{"compound": "actinium indium sulfide (Ac3InS6)", "space_group": "No. 36", "system": "temperature: 300, mass of: S, mass: 202.0", "method": "Boltzmann equation in r2SCAN+rVV10, with S's mass set to 202", "share of the lattice thermal conductivity that is tunnelling between modes at 300 K by the Boltzmann equation in r2SCAN, with one element's mass changed [%]": 7.45, "share of the heat-carrying phonons' scattering that is by four-phonon collisions at 300 K by the Boltzmann equation in r2SCAN, with one element's mass changed [%]": 4.5, "free path beyond which half of the heat is carried at 300 K by the Boltzmann equation in r2SCAN, with one element's mass changed [nm]": 45.3, "lattice thermal conductivity along a at 300 K by the Boltzmann equation in r2SCAN, with one element's mass changed [W/(m K)]": 1.61, "lattice thermal conductivity along b at 300 K by the Boltzmann equation in r2SCAN, with one element's mass changed [W/(m K)]": 1.41, "lattice thermal conductivity along c at 300 K by the Boltzmann equation in r2SCAN, with one element's mass changed [W/(m K)]": 1.96}
{"compound": "tantalum oxide (Ta6O)", "space_group": "No. 12", "method": "DFT (r2SCAN)", "density [g/cm³]": 16.09, "energy above competing phases [meV/atom]": 10, "cohesive energy [eV/atom]": 7.79, "states at Fermi level [per eV per atom]": 0.52}
{"compound": "Sc3O4Cl", "space_group": "No. 63", "method": "r2SCAN, of the electrons alone, at long wavelengths", "birefringence": 0.045, "refractive index": 2.023}
{"compound": "erbium nickel boride (ErNi5B2)", "space_group": "No. 71", "method": "DFT (r2SCAN)", "density [g/cm³]": 9.23, "energy above competing phases [meV/atom]": 12, "states at Fermi level [per eV per atom]": 0.49}
{"compound": "BaAuIn2Sn intermetallic", "space_group": "No. 107", "method": "r2SCAN+rVV10", "formation energy [eV/atom]": -0.64}
{"compound": "lead scandium telluride (PbSc2Te4)", "space_group": "No. 12", "method": "hybrid DFT (HSE06)", "calculated band gap [eV]": 0.77}
{"compound": "Na2CuP2O7", "space_group": "No. 15", "method": "r2SCAN+U", "largest atomic moment [μB]": 0.73, "magnetisation [T]": 0.00, "lead of parallel spins over the best other order [meV per magnetic atom]": -2}
{"compound": "scandium tin iodide (Sc2SnI2)", "space_group": "No. 166", "method": "DFT (r2SCAN)", "formation energy [eV/atom]": -1.10}
{"compound": "Hg3BeTe4", "space_group": "I-42m", "system": "temperature: 300", "method": "Boltzmann equation in r2SCAN+rVV10", "mean lattice thermal conductivity at 300 K by the Boltzmann equation in r2SCAN [W/(m K)]": 0.70, "lattice thermal conductivity in its worst direction at 300 K by the Boltzmann equation in r2SCAN [W/(m K)]": 0.61, "ratio of the best direction's lattice thermal conductivity to the worst's at 300 K by the Boltzmann equation in r2SCAN": 1.20, "mean width of the phonons, as a share of their frequency, in r2SCAN with dispersion forces at 300 K [%]": 6.5, "share of the lattice thermal conductivity that is tunnelling between modes in r2SCAN with dispersion forces at 300 K [%]": 14.31}
{"compound": "lanthanum indium oxide (La3InO6)", "space_group": "No. 36", "method": "strained cells' stresses (r2SCAN)", "longitudinal modulus, as AMSET was given it [GPa]": 180}
{"compound": "manganese cobalt boride (MnCoB)", "space_group": "No. 69", "method": "DFT (r2SCAN)", "bulk modulus [GPa]": 201}
{"compound": "lithium calcium ruthenium oxide (LiCa3RuO6)", "space_group": "No. 167", "method": "DFT (r2SCAN)", "density [g/cm³]": 4.11, "energy above competing phases [meV/atom]": -31, "cohesive energy [eV/atom]": 5.35}
{"compound": "ErTl", "space_group": "Cmcm", "method": "linear response in r2SCAN", "electron-phonon coupling λ": 0.43}
{"compound": "Ag2CdGeTe4", "space_group": "No. 82", "method": "DFT (r2SCAN)", "electronic permittivity by r2SCAN": 11.23}
{"compound": "zirconium oxide (Zr3O2)", "space_group": "No. 167", "method": "DFT (r2SCAN)", "ratio of the second-greatest to the greatest of the three principal plasma energies": 0.75, "share of sunlight that a flat surface absorbs [%]": 46, "transmittance of daylight through a film 200 nm thick [%]": 0.00, "plasmonic quality −ε1/ε2 at 555 nm": 0.00, "reflectance at 555 nm [%]": 48, "contrast of the reflectance between polarisations at 555 nm [points]": 8}
{"compound": "lanthanum yttrium selenide (LaY3Se4)", "space_group": "No. 166", "method": "r2SCAN+rVV10", "volume [Å³/atom]": 24.7}
{"compound": "orthorhombic Sr2Si", "space_group": "No. 62", "system": "carriers: both", "method": "PBEsol, with HSE06's band energies", "electron mobility from full matrix elements, along the best axis [cm²/(V s)]": 420, "weighted electron mobility, the mobility times the density-of-states mass to the power 3/2 [cm²/(V s)]": 46, "momentum relaxation time of electrons [fs]": 39, "size of the Seebeck coefficient with 10¹⁸ electrons per cm³, by that model [μV/K]": 320, "acoustic phonons' share of the electrons' resistance, to the nearest 5% [%]": 5, "electrons' density-of-states mass on HSE06's bands [mₑ]": 0.33}
{"compound": "Co3(P2O7)2", "space_group": "P21/c", "method": "r2SCAN+U", "density [g/cm³]": 3.57, "energy above competing phases [meV/atom]": 42}
{"compound": "ZnHPO4·H2O", "space_group": "No. 2", "method": "r2SCAN+rVV10", "density [g/cm³]": 3.17, "energy above competing phases [meV/atom]": 25, "cohesive energy [eV/atom]": 4.34}
{"compound": "zinc beryllium telluride (Zn3BeTe4)", "space_group": "No. 121", "method": "hybrid DFT (HSE06)", "calculated least direct gap [eV]": 2.73}
{"compound": "CoSn(BO3)2", "space_group": "R-3", "method": "r2SCAN+U", "density [g/cm³]": 5.08, "energy above competing phases [meV/atom]": -5}
{"compound": "BiSiTe3", "space_group": "No. 162", "method": "derived from AMSET without the carriers' screening of phonons (r2SCAN's bands fitted to HSE06's, with spin-orbit coupling), and from the phonons' Boltzmann equation (r2SCAN+rVV10)", "peak figure of merit with electrons at 600 K for the lattice scaled from 300 K": 0.226}
{"compound": "yttrium gallium telluride (Y2GaTe)", "space_group": "No. 63", "method": "Boltzmann equation in the hybrid HSE06", "remark": "without scattering by electrons; metallic, and in good metals electrons carry most of the heat; the lattice part leaves out scattering by electrons, so may be too high", "ratio of the best direction's lattice thermal conductivity to the worst's at 300 K by the Boltzmann equation in HSE06": 2.89, "lattice thermal conductivity in its worst direction at 300 K by the Boltzmann equation in HSE06 [W/(m K)]": 3.74, "mean lattice thermal conductivity in HSE06 at 300 K [W/(m K)]": 8.41}
{"compound": "Ca2Pt6As3", "space_group": "P-62m", "system": "(0001) surface", "method": "DFT (r2SCAN)", "surface energy [J/m2]": 1.11}
{"compound": "thorium nitride (Th3N4)", "space_group": "No. 166", "method": "HSE06+D3", "calculated band gap [eV]": 2.30, "experiment": "band gap = 1.7 eV"}
{"compound": "lutetium tungsten oxide (Lu6WO12)", "space_group": "No. 148", "method": "hybrid DFT (HSE06)", "volume [Å³/atom]": 12.9}
{"compound": "LaGaOSe2", "space_group": "No. 29", "method": "Boltzmann equation in r2SCAN", "share of the lattice thermal conductivity that is tunnelling between modes at 300 K by the Boltzmann equation in r2SCAN [%]": 4.23, "ratio of the best direction's lattice thermal conductivity to the worst's at 300 K by the Boltzmann equation in r2SCAN": 2.53, "lattice thermal conductivity in its worst direction at 300 K by the Boltzmann equation in r2SCAN [W/(m K)]": 2.07, "mean width of the phonons, as a share of their frequency, at 300 K by the Boltzmann equation in r2SCAN [%]": 1.59, "mean lattice thermal conductivity at 300 K by the Boltzmann equation in r2SCAN [W/(m K)]": 3.93, "mean lattice thermal conductivity in r2SCAN at 300 K in grains of 20 nm [W/(m K)]": 1.75}
{"compound": "Ag5InSn intermetallic", "space_group": "No. 15", "method": "DFT (r2SCAN)", "volume [Å³/atom]": 19.2}
{"compound": "Ca2Zn7Ga", "space_group": "Amm2", "method": "DFT (r2SCAN)", "bulk modulus [GPa]": 64}
{"compound": "CuPt-ordered Ga0.5Al0.5As", "method": "DFT (r2SCAN)", "calculated least direct gap [eV]": 1.31}
{"compound": "Sc2GeTe4", "space_group": "C2/m", "system": "temperature: 300, carriers: electrons, doping: 19", "method": "strained cells' stresses (r2SCAN+rVV10)", "longitudinal modulus, as AMSET was given it [GPa]": 76}
{"compound": "CdIn4P4Se", "space_group": "R3m", "method": "DFT (r2SCAN)", "electron-phonon coupling λ with 0.05 holes per atom in r2SCAN": 0.199, "logarithmic mean energy of the phonons that couple with 0.05 holes per atom in r2SCAN [meV]": 13.9, "superconducting temperature by anisotropic theory with 0.05 holes per atom in r2SCAN [K]": 0.0, "superconducting temperature with 0.05 holes per atom in r2SCAN [K]": 0.0}